Simulation summary

orthorhombic YSc2In2N5 (yttrium scandium indium nitride) (space group Imm2), (010) face, thickness t = 6.9 Å | r²SCAN | surface energy σ 1.07 J/m2
tetragonal Rb2KCsI2Br2 (space group I-4m2) | DFT-LDA (remark: doubtful: it includes the strain energy of another functional's geometry) | mixing energy relative to CsRb3I2Br2 and CsK3I2Br2 in the I4/mmm structure 3.032 meV atom⁻¹
tetragonal Ba2ZrHfO6 (barium zirconium hafnium oxide) (space group P4/mmm) | r²SCAN | cell length a 4.191 Å | c lattice constant 8.383 Å | ρ 7.222 g/cm³ | mean NN distance 2.265 Å | mean Hf–neighbor distance (6 nearest neighbors) 2.092 Å
hexagonal Nb3TiC2N2 (space group P-6m2), point defect Va_N^0, relative to the pure elements, supercell of 32 atoms | PET-MAD-S 1.6 (machine-learned potential) | defect formation enthalpy ΔHf 2.69 eV
orthorhombic SiO2(110) surface (space group C2221), thickness t = 13.2 Å | r²SCAN | calculated minimum direct band gap 2.347 eV; vs experimental value: bulk SiO2 (P42/mnm): optical gap = 8.75 eV (single crystal, 290 K, optical absorption threshold)
monoclinic Zn2SO(010) surface (space group Cm), thickness t = 15.6 Å | GGA-PBEsol | surface energy σ 0.52 J/m2
tetragonal LuH2 (lutetium hydride) (space group I4/mmm), ε_biaxial = -2%, strain plane (001) | GGA-PBEsol | DOS near EF (about ±0.4 eV) 0.189 states/eV per atom
monoclinic ZrHfS2TeSe (space group Pm), point defect Cl_S (site 4 of 4), 1 of 8 replaced | DFT-LDA (remark: doubtful) | net magnetic moment of the simulation cell (spin only) 0.266 Bohr magnetons | maximum spin magnetic moment on a single atom 0.062 Bohr magnetons
tetragonal intermetallic Na4MgAu (space group I422), point defect Au_Na^0, 24 atoms per supercell | GGA-PBEsol | mean radial shift ⟨Δr⟩ of the defect's first neighbours (negative if inward) -0.090 Å | displacement d_max of the most displaced host atom 1.011 Å
AlNbO4 (space group Pbcn), (010) surface, 16.9 Å film | HSE | calculated minimum direct band gap 4.217 eV
trigonal InGaAlAs3 (indium gallium aluminum arsenide) (space group P3m1) | r²SCAN | cell length a 4.110 Å | c lattice constant 10.11 Å
hexagonal Ge3Si3N8 (space group P-6), point defect C_N (next to 2 Ge and 1 Si), 1 of 16 replaced | GGA-PBE | substitution energy E_sub 2.80 eV
monoclinic Mg3CdZn4O8 (magnesium cadmium zinc oxide) (space group Pm), point defect Va_O^0 (site 4 of 6), relative to the pure elements, supercell of 32 atoms | GGA-PBE | defect formation enthalpy ΔHf 3.54 eV
CsCl-type NiBe(110) surface, thickness t = 7.3 Å | GGA-PBEsol | surface energy σ 2.63 J/m2
hexagonal Ti3Sn3N8 (titanium tin nitride) (space group P-6) | GGA-PBE | cell length a 8.640 Å | c lattice constant 3.376 Å
C54 TiSi2, point defect Sb_Si, doped with 25% antimony and biaxially strained by +2.4% in the (001) plane | GGA-PBEsol | DOS near EF (about ±0.4 eV) 0.372 states/eV per atom
monoclinic SnGeSi(001) surface (space group C2/m), 16.0 Å layer with hydrogen surface passivation | GGA-PBEsol | calculated band gap 0.00 eV
rhombohedral SnGeSSe(11-20) surface (space group R3m), thickness t = 6.0 Å | HSE06@PBE | calculated band gap 1.26 eV
Fe3NiSi2 (space group Amm2), (010) surface, 7.8 Å film | GGA-PBEsol | surface energy σ 1.83 J/m2
cubic AlP(110) surface, thickness t = 15.5 Å | GGA-PBEsol | ionisation energy 5.73 eV
orthorhombic intermetallic BeNi3Al2 (space group Cmmm), point defect Be_Ni^0 (12-fold site), relative to the pure elements, supercell of 24 atoms | GGA-PBE | defect formation enthalpy ΔHf 1.14 eV
monoclinic InBi2Sb3Te9 (space group Cm), 2D sheet, layer number N = 1 | PBE+D3(BJ) (remark: doubtful) | electron affinity 4.48 eV
tetragonal intermetallic IrPtCu2Al8 (space group P422) | PET-MAD-S 1.6 (machine-learned potential) | Hill shear modulus 29.54 GPa | isotropic Young's modulus in the Voigt–Reuss–Hill (VRH) scheme 82.11 GPa | maximum zone-centre vibrational frequency of the computational cell 342.1 cm-1 | mixing energy relative to PtCuAl4 and IrCuAl4 in the I422 structure 0.244 meV atom⁻¹
trigonal B6N3AsP2 (space group P31m) | TPSS (remark: doubtful: the gap is so narrow that the bands may be inverted) | CBM effective mass 0.57 m_e
rhombohedral KBiS2 (potassium bismuth sulfide) (space group R-3m), (11-20) face, thickness t = 12.3 Å | PBE0@PBE | calculated minimum direct band gap 3.275 eV; vs experimental value: bulk KBiS2 (alloy, Fm-3m): band gap = 1.23 eV (diffuse reflectance)
monoclinic intermetallic Cu5Zn2(001) surface (space group C2/m), thickness t = 11.6 Å | DFT-LDA (remark: doubtful: it includes the strain energy of another functional's geometry) | surface energy σ 2.37 J/m2
Re3WS4Se4 (space group P-6m2) | PBE+D3(BJ) | calculated band gap 0.00 eV
monoclinic ZrTi5N6 (zirconium titanium nitride) (space group C2/m), (010) face, thickness t = 9.2 Å | GGA-PBE | mean NN distance 2.056 Å | extent of the slab's atomic coordinates along the surface normal 7.595 Å | shortest nearest-neighbor distance 2.010 Å
α-AgF2 (space group Pbca), sheet, 1 layer | r²SCAN+rVV10 | electron work function 7.35 eV
orthorhombic ZnSiN2(100) surface, thickness t = 13.1 Å | HSE06@PBE | calculated band gap 3.51 eV
MgZnAl4Se8 (space group F-43m) | HSE | calculated band gap 2.56 eV
trigonal intermetallic Hf2AlRu3 (space group P-3m1) | GGA-PBE | mean atomic volume 15.9 Å³/atom